Computed values

When the (0001) surface of alpha-quartz SiO2 (P3221) (16.3 Å film) is calculated with r2SCAN0+D4, the calculated lowest direct band-gap energy E$_{dir}$ is 6.755 eV. As measured, bulk SiO2 (P42/mnm) has an optical gap of 8.75 eV (single crystal, 290 K, optical absorption threshold).

We ran HSE06@PBE on the (11$\bar{2}$0) CdPbSSe surface (R3m) (thickness t = 6.1 Å) and found that its conduction band minimum below the vacuum level is 2.89 eV.

When the (110) NbMo surface (Pm$\bar{3}$m) (thickness t = 9.1 Å) is calculated with DFT (PBE), the surface energy per unit area is 2.56 J/m2.

When an Al dopant on a Si site (Al$_{Si}$) (site 2 of 3) in SnGe$_2$Si$_3$N$_8$ (Pm) (1 out of 9) is calculated with HSEsol, the calculated largest E$_g$ near the Fermi energy is 3.043 eV, the calculated highest occupied to lowest unoccupied eigenvalue gap is 0.000 eV, the total magnetization of the cell is 1 Bohr magnetons and the maximum site-projected spin moment is 0.228 Bohr magnetons.